Computed values

[LAK] ordered Mg₀.₅Cd₀.₅HfBi (Cmcm) (remark: doubtful: it includes the strain energy of another functional's geometry): enthalpy of formation = 0.0 eV/atom
[HSE06] Rh5Ni4 (I4/mmm), (101) surface, 13.2 Å film: magnetic moment = 1.1 μB/atom
[OFR2] Ba₂GaPdRh (P4/nmm): density of electronic states g(E) within roughly 0.4 eV on either side of the Fermi level = 0.455 states/eV per atom
[HSE06] (1 1 0) AgSr₂ surface (C2/m), 12.0 Å film (remark: doubtful: it includes the strain energy of another functional's geometry): E_surf = 0.5 J/m^2
[vdW-DF2] (1 1 0) AuPd₃Zn₄ surface (P4/mmm), 8.2 Å film (remark: doubtful): density of electronic states g(E) within roughly 0.2 eV on either side of the Fermi level = 0.435 states/eV per atom
[r²SCAN] La2Ni4AlP3 (P-4m2), neutral La vacancy, 30-atom cell: density of electronic states g(E) within roughly 0.4 eV on either side of the Fermi level = 0.579 states/eV per atom
[HSE06] (0 0 1) AgCa₂GaN surface (P2₁/m), 7.4 Å film (remark: doubtful: it includes the strain energy of another functional's geometry): E_surf = 0.5 J/m^2
[Stillinger-Weber (force field)] Zn2SeTe (Cm) (remark: without LO-TO splitting): highest Γ-point phonon frequency = 319 cm-1
[HSEsol] La₂P₃Rh₄Sc (P4̄m2), As incorporated on the P sublattice (As_P) (8-fold site), 1 in 12: density of electronic states g(E) within roughly 0.4 eV on either side of the Fermi level = 0.357 states/eV per atom
[r²SCAN] ordered In₀.₄Ga₀.₆N (Imm2), Pb incorporated on the Ga sublattice (Pb_Ga) (site 2 of 2), 1 in 9: theoretical maximum gap around the Fermi energy = 0.431 eV, theoretical E_gap (HOMO-LUMO) = 0.000 eV [experiment: In0.4Ga0.6N (alloy, P63mc): band gap 2.05 eV (film, optical transmission)]
[r²SCAN] AsRhSc (P6̄2m): density of electronic states g(E) within roughly 0.2 eV on either side of the Fermi level = 0.703 states/eV per atom
[vdW-DF-cx] La₂O₆ScY (Pm), Ba incorporated on the La sublattice (Ba_La) (site 2 of 2), 1 in 8: net μ_spin per cell = 0.991 μB, maximum spin magnetic moment on a single atom = 0.125 μB